{"formula": "Cr2O", "sg": "Pbcn, no. 60", "xc": "OFR2", "DOS near E_F (about ±0.4 eV) [states/eV per atom]": 0.947}
{"formula": "TaNiPt", "sg": "C2/m", "case": "+3% biaxial strain in the (001) plane", "xc": "GGA-PBEsol", "DOS near E_F (about ±0.4 eV) [states/eV per atom]": 0.614, "strain energy [meV per atom]": 33.02, "mean in-plane stress (negative in compression) [GPa]": 11.18}
{"formula": "Ir8Li3HgGe4", "sg": "I4/mmm", "xc": "HSE06 hybrid DFT", "remark": "doubtful", "DOS near E_F (about ±0.4 eV) [states/eV per atom]": 0.178}
{"formula": "Pb3Hg3S2Te4", "sg": "P4mm", "xc": "vdW-DF2", "DOS near E_F (about ±0.4 eV) [states/eV per atom]": 0.457}
{"formula": "Ta5CoRu5Pt", "sg": "Imm2, no. 44", "xc": "HSE06 hybrid DFT", "DOS near E_F (about ±0.4 eV) [states/eV per atom]": 0.440}
{"formula": "LaMn7O12", "sg": "Im-3", "case": "at 6 GPa", "xc": "GGA-PBEsol", "DOS near E_F (about ±0.4 eV) [states/eV per atom]": 0.528, "spin polarization P close to the Fermi level [%]": -30.77, "maximum local spin moment [Bohr magnetons]": 3.690, "measured": "LaMn7O12 (C2/m): ordered moment 3.86 μB (for Mn, the largest, on the A-site manganese, at 1.5 K, by neutron diffraction, on a powder)"}
{"formula": "LiTiPtGa", "sg": "P4/nmm", "xc": "r2SCAN meta-GGA", "DOS near E_F (about ±0.4 eV) [states/eV per atom]": 0.407, "energy relative to the ordered F-43m structure [meV per atom]": 304.9}
{"formula": "W3RuS4", "sg": "P-1, no. 2", "xc": "r²SCAN+rVV10", "DOS near E_F (about ±0.4 eV) [states/eV per atom]": 0.431}
{"formula": "AgCd2AlSe4", "sg": "Pmm2, no. 25", "xc": "DFT-LDA", "DOS near E_F (about ±0.4 eV) [states/eV per atom]": 0.060}
{"formula": "HfPt6Al", "sg": "Amm2, no. 38", "xc": "GGA-PBEsol", "DOS near E_F (about ±0.4 eV) [states/eV per atom]": 0.455}
{"formula": "Zr6MnAu", "sg": "Fmmm, no. 69", "xc": "WC", "DOS near E_F (about ±0.4 eV) [states/eV per atom]": 1.150}
{"formula": "C12H12Cl4AuN2", "sg": "P-1, no. 2", "xc": "r2SCAN meta-GGA", "DOS near E_F (about ±0.4 eV) [states/eV per atom]": 0.124}
{"formula": "Nb3Ru5Ni4", "sg": "Pmmm", "xc": "DFT-LDA", "DOS near E_F (about ±0.4 eV) [states/eV per atom]": 0.861}
{"formula": "Pd5S5O3", "sg": "Cm, no. 8", "xc": "MS1", "DOS near E_F (about ±0.4 eV) [states/eV per atom]": 0.389}
{"formula": "CoCu2Sb8", "sg": "P-1, no. 2", "xc": "LDA (VWN)", "DOS near E_F (about ±0.4 eV) [states/eV per atom]": 0.441}
{"formula": "SnPt3Te8", "sg": "P2/m, no. 10", "case": "-4.5% (010) biaxial strain", "xc": "r2SCAN meta-GGA", "DOS near E_F (about ±0.4 eV) [states/eV per atom]": 0.330, "strain energy [meV per atom]": 32.89, "mean in-plane stress (negative in compression) [GPa]": -4.590}
{"formula": "CoPtAl2", "sg": "P21, no. 4", "xc": "HISS", "DOS near E_F (about ±0.4 eV) [states/eV per atom]": 0.151, "spin polarization P close to the Fermi level [%]": -33.89, "maximum local spin moment [Bohr magnetons]": 1.562}
{"formula": "Hf5Ga4", "sg": "P63/mcm", "case": "on the lattice of Hf5Al4", "xc": "vdW-DF3-opt2", "DOS near E_F (about ±0.4 eV) [states/eV per atom]": 0.888}
{"formula": "Ta5VCo10", "sg": "Immm", "case": "+1.5% biaxial strain in the (001) plane", "xc": "GGA-PBEsol", "DOS near E_F (about ±0.4 eV) [states/eV per atom]": 0.978, "spin polarization P close to the Fermi level [%]": 3.67, "maximum local spin moment [Bohr magnetons]": 0.464, "mean in-plane stress (negative in compression) [GPa]": 5.019}
{"formula": "Ge4Si5C3", "sg": "Cm, no. 8", "xc": "MS2", "DOS near E_F (about ±0.4 eV) [states/eV per atom]": 0.254}
{"formula": "Ti2Ta2Ru2Co3Ni3", "sg": "P1, no. 1", "xc": "HSE12s", "DOS near E_F (about ±0.4 eV) [states/eV per atom]": 0.760}
{"formula": "Y6In3O2", "sg": "I4/mmm, no. 139", "xc": "r²SCAN+D3(BJ)-ATM", "DOS near E_F (about ±0.4 eV) [states/eV per atom]": 0.469}
{"formula": "Mn14FeGa", "sg": "Amm2, no. 38", "xc": "r2SCAN meta-GGA", "remark": "doubtful", "DOS near E_F (about ±0.4 eV) [states/eV per atom]": 0.699, "spin polarization P close to the Fermi level [%]": -42.32, "maximum local spin moment [Bohr magnetons]": 4.050}
{"formula": "Ti2CrPt9", "sg": "P4/mmm, no. 123", "case": "-1% (110) biaxial strain", "xc": "r2SCAN meta-GGA", "DOS near E_F (about ±0.4 eV) [states/eV per atom]": 0.625, "spin polarization P close to the Fermi level [%]": 36.49, "maximum local spin moment [Bohr magnetons]": 3.416}
{"formula": "Fe3CoPtNi7", "sg": "Pmmm, no. 47", "case": "-1% (001) biaxial strain", "xc": "HSE06 hybrid DFT", "DOS near E_F (about ±0.4 eV) [states/eV per atom]": 0.188, "spin polarization P close to the Fermi level [%]": -0.10, "maximum local spin moment [Bohr magnetons]": 3.523, "strain energy [meV per atom]": 1.865, "mean in-plane stress (negative in compression) [GPa]": -2.740}
{"formula": "GaAs5", "sg": "Cc, no. 9", "case": "pressurized to 6 GPa", "xc": "rev-vdW-DF2", "DOS near E_F (about ±0.4 eV) [states/eV per atom]": 0.336}
{"formula": "alpha-Ta3Ge", "case": "keeping the Ta3Si lattice", "xc": "GGA-PBEsol", "DOS near E_F (about ±0.4 eV) [states/eV per atom]": 0.646, "arithmetic mean of the Voigt and Reuss shear moduli [GPa]": 85.15, "Young's modulus (Voigt–Reuss–Hill average) [GPa]": 228.0, "C11 [GPa]": 325.3, "C12 [GPa]": 214.3, "C13 [GPa]": 162.7}
{"formula": "Ti3TaAl2N2", "sg": "P-3m1, no. 164", "case": "[11-20] axis strained uniaxially by -1.5%", "xc": "GGA-PBEsol", "DOS near E_F (about ±0.4 eV) [states/eV per atom]": 0.383, "strain energy [meV per atom]": 2.787, "tension-positive uniaxial stress [GPa]": -4.599}
{"formula": "AgCu2Al3In", "sg": "Amm2, no. 38", "xc": "HSE06 hybrid DFT", "DOS near E_F (about ±0.4 eV) [states/eV per atom]": 0.308}
{"formula": "Cd5SnSe4Te2", "sg": "Pmm2, no. 25", "xc": "GGA-PBEsol", "DOS near E_F (about ±0.4 eV) [states/eV per atom]": 0.299}
{"formula": "Zn2CrS4", "sg": "Aem2, no. 39", "xc": "DFT-LDA", "DOS near E_F (about ±0.4 eV) [states/eV per atom]": 0.315, "spin polarization P close to the Fermi level [%]": 92.38, "maximum local spin moment [Bohr magnetons]": 2.078}
{"formula": "ordered MoReS3.5Se0.5", "sg": "P3m1, no. 156", "xc": "r²SCAN+D3(BJ)", "DOS near E_F (about ±0.4 eV) [states/eV per atom]": 0.481}